Computed values

Within MACE-MPA-0 (machine-learned potential), a substitutional tellurium impurity (Te_Sn) in α-Sn (Fd-3m) (on 1 of 32 sublattice sites) is found to have an energy of substitution of 0.48 eV.

Within HISS, the (110) cubic RhRb3H6 surface (Fm-3m) (12.2 Å thick) is found to have an ionization energy of 5.06 eV.

Sn substituting for Sb (4-fold site) in La2IrNi4Sb3 (P-4m2) (8.33% Sn) was studied in SOGGA, where its electronic density of states near the Fermi level (within about 0.4 eV) equals 0.870 states/eV per atom.

A substitutional arsenic impurity at the germanium site (As_Ge) in tetragonal AlFe6Ge (P4/mmm) (on 1 of 4 sublattice sites) was studied in BEEF-vdW (remark: doubtful: it includes the strain energy of another functional's geometry), where its energy of substitution equals 0.38 eV.

Within SCAN+rVV10, the (010) orthorhombic Ir2TaYSb2 surface (Pmn2_1) (9.0 Å thick) is found to have a work function Φ of 3.55 eV.

cubic NiSb2 (Pa-3) was studied in PBEsol, where its lowest ω_opt(Γ) (< 0 if imaginary) equals 67.53 1/cm.

A substitutional arsenic impurity at the tin site (As_Sn) (next to 4 Si) in triclinic Si2GeSn (P1) (on 1 of 8 sublattice sites) was studied in PBEsol, where its unit-cell parameter a equals 4.071 Å, its cell length b equals 6.607 Å, its unit-cell edge length c equals 7.589 Å, its ⟨d⟩ from the doped site to its 4 NNs equals 2.404 Å and its change in cell volume per atom equals -1.544 %.

A neutral antimony-on-copper antisite defect (Sb_Cu) in rhombohedral CuSbF6 (R-3) (calculated in a cell of 32 atoms) was studied in r²SCAN, where its electronic density of states near the Fermi level (within about 0.4 eV) equals 0.091 states/eV per atom, its total magnetization of the cell equals 3.568 μB and its max. atomic spin moment ms equals 0.736 μB.

A substitutional aluminum impurity at the vanadium site (Al_V) in zircon-type VBiO4 (on 1 of 6 sublattice sites) was studied in HSE06 (remark: doubtful: it includes the strain energy of another functional's geometry), where its energy of substitution equals 4.63 eV.

A neutral missing zinc atom (v_Zn) (site 4 of 4) in orthorhombic Zn4HgS3Se2 (Imm2) (30-atom supercell, elemental reference states) was studied in PET-OMat-S (machine-learned potential), where its defect formation energy equals 3.44 eV.

the (11-20) rhombohedral CdMgSTe surface (R3m) (10.8 Å thick) was studied in optB86b-vdW, where its E_vac − E_CBM equals 4.04 eV.

The (100) surface of UAsS (P4/nmm) (9.5 Å film) was studied in PBEsol, where its surface energy equals 1.34 J m-2.

N substituting for C (next to 1 Al and 3 W) in WAlC2 (P3m1) (1 in 18) was studied in PET-MAD-S 1.6 (machine-learned potential), where its energy of substitution equals -1.01 eV.

the (100) orthorhombic Rh2Si surface (Pnma) (10.7 Å thick) was studied in r2SCAN+rVV10, where its surface energy equals 2.70 J m-2.

A neutral missing germanium atom (v_Ge) (next to 2 Ge and 2 Si) in orthorhombic SiGe (Imm2) (calculated in a cell of 32 atoms) was studied in LDA, where its theoretical E_gap (HOMO-LUMO) equals 0.000 eV.

A neutral missing gallium atom (v_Ga) in tetragonal Ga4Nb2Ti (I4/mmm) (28-atom supercell, elemental reference states) was studied in PBEsol, where its defect formation energy equals 2.73 eV.

monoclinic In3B2P2As3 (Cm) was studied in HISS, where its electronic density of states near the Fermi level (within about 0.4 eV) equals 0.009 states/eV per atom.

the (11-20) mitrofanovite Pt3Te4 surface (R-3m) (6.0 Å thick) was studied in PBEsol, where its electronic density of states near the Fermi level (within about 0.2 eV) equals 0.539 states/eV per atom.

Within PBEsol, the (100) orthorhombic NbYN2 surface (Pnma) (8.4 Å thick) (remark: doubtful: this method may have relaxed the cell to another structure than the given one) is found to have a work function Φ of 3.87 eV.

A neutral rhodium-on-iridium antisite defect (Rh_Ir) in hexagonal Sn2RhIrMg4 (P-6m2) (calculated in a cell of 32 atoms) was studied in r2SCAN+SOC, where its electronic density of states near the Fermi level (within about 0.4 eV) equals 0.380 states/eV per atom.

A neutral vanadium-on-molybdenum antisite defect (next to 8 Mo) in tetragonal Mo8V (I4/mmm) (calculated in a cell of 27 atoms) was studied in TASK, where its electronic density of states near the Fermi level (within about 0.4 eV) equals 0.554 states/eV per atom.

Within PBEsol, Au5Cu3 (P4/mmm) is found to have a ΔHf of -0.05 eV/atom.

Within PBEsol+SOC, the (100) tetragonal AgCeAs2 surface (P4/nmm) (4.0 Å thick) is found to have a surface energy of 1.17 J m-2.

triclinic H3CdSBr3 (P1) was studied in MACE-MPA-0+D3(BJ) (machine-learned potential), where its cell volume per atom equals 23.7 A^3/atom.

cubic Mn8N (Fm-3m) was studied in PET-OMat-S (machine-learned potential), where its bulk modulus B0 equals 141 GPa.

orthorhombic MnBa2S3 (Pnma) was studied in r2SCAN+rVV10 (remark: not the ground state), where its max. atomic spin moment ms equals 4.293 μB. Measurements on it find an ordered moment of 3.38 μB (orthorhombic Pnma, single crystal, for Mn, 4 K, single-crystal neutron diffraction).

orthorhombic PtZrGe (Pnma) was studied in PBEsol (remark: doubtful: the average over energy may be far from the value at the Fermi level itself, and can even change the other way), where its electronic density of states near the Fermi level (within about 0.4 eV) equals 0.284 states/eV per atom.

Within MEAM (force field), the (100) monoclinic Ni6Fe5Mn surface (C2/m) (12.2 Å thick) is found to have a surface energy of 1.94 J m-2.

Na substituting for Li in K2Li2RhO4 (C2/m) (25% Na) was studied in MS1, where its total magnetization of the cell equals 2 μB and its max. atomic spin moment ms equals 0.620 μB.

Within HISS, a sheet of rhombohedral VTe2H (R3m) (3-layer) is found to have a theoretical smallest direct gap of 2.069 eV and an orientationally averaged effective hole mass (harmonic average) of 0.958 m0.

A substitutional chlorine impurity at the tellurium site (Cl_Te) (site 6 of 7) in rhombohedral Zn6CdTe7 (R3m) (x_Cl = 4.76%) was studied in HSE06, where its theoretical largest energy gap near the Fermi level equals 1.325 eV and its theoretical E_gap (HOMO-LUMO) equals 0.000 eV.

Within HSE06, a substitutional ruthenium impurity at the platinum site (Ru_Pt) in fluorite-type In2Pt (on 1 of 8 sublattice sites) is found to have an electronic density of states near the Fermi level (within about 0.4 eV) of 0.356 states/eV per atom.